Crystal	Symmetry	System	Theory	Volume [Å³/atom]	measured
MgAl2O4	R3m	-1.2% uniaxial strain along [11-20]	PBEsol	9	unstrained MgAl2O4 (Fd-3m): volume = 9.42 Å³/atom (diffraction)